{"formula": "Ti3Mo", "sg": "Immm", "case": "on the lattice of V3Mo", "xc": "DFT-LDA", "density of states within about 0.2 eV of the Fermi energy [states/eV per atom]": 1.277, "average electron speed at the Fermi level [10⁵ m/s]": 3.263}
{"formula": "NiZrO3", "sg": "R-3", "case": "+1% biaxial strain in the (10-10) plane", "xc": "rigid-ion Morse (force field)", "lowest zone-center optical phonon frequency (negative if imaginary) [cm⁻¹]": 142.3}
{"formula": "Y2Ni8SnGe", "sg": "Immm", "xc": "r2SCAN meta-GGA", "average volume per atom [A^3/atom]": 14}
{"formula": "AgCu", "sg": "I41/amd", "xc": "SevenNet-l3i5 (machine-learned potential)", "ΔEf [eV atom⁻¹]": 0.1}
{"formula": "Cs2PoBrCl5", "sg": "I4mm", "case": "+2% biaxial strain in the (100) plane", "xc": "r2SCAN meta-GGA", "lowest zone-center optical phonon frequency (negative if imaginary) [cm⁻¹]": 26.52, "average electronic part of the relative permittivity": 3.025, "long-wavelength index of refraction (isotropic average)": 1.739}
{"formula": "MgCu2SiSeTe3", "sg": "Cm", "case": "+1.5% biaxial strain in the (001) plane", "xc": "HISS", "average volume per atom [A^3/atom]": 27}
{"formula": "CaAu3Si", "sg": "I4mm", "xc": "DFT-LDA", "density of states within about 0.2 eV of the Fermi energy [states/eV per atom]": 0.361}
{"formula": "MoZn2Al", "sg": "P4/mmm", "case": "+1.5% shear strain between [100] and [001]", "xc": "HSE06 hybrid DFT", "remark": "without LO-TO splitting", "maximum zone-center phonon frequency (no LO-TO splitting) [cm⁻¹]": 334}
{"formula": "Na2GaI3", "sg": "Immm", "xc": "DFT (PBEsol)", "lowest zone-center optical phonon frequency (negative if imaginary) [cm⁻¹]": 35.99, "average electronic part of the relative permittivity": 4.956, "long-wavelength index of refraction (isotropic average)": 2.226}
{"formula": "SrPdAuSi2", "sg": "F222", "xc": "DFT (PBEsol)", "average volume per atom [A^3/atom]": 19}
{"formula": "VTaNbC3", "sg": "Imm2", "xc": "DFT (PBEsol)", "lowest zone-center optical phonon frequency (negative if imaginary) [cm⁻¹]": 142.1}
{"formula": "dipotassium ditelluride (KTe)", "sg": "Pbam", "case": "-1.6% biaxial strain in the (001) plane", "xc": "r2SCAN+D3(BJ)", "average volume per atom [A^3/atom]": 34, "lab value": "unstrained KTe (P63/mmc): volume 42.70 Å³/atom (diffraction)"}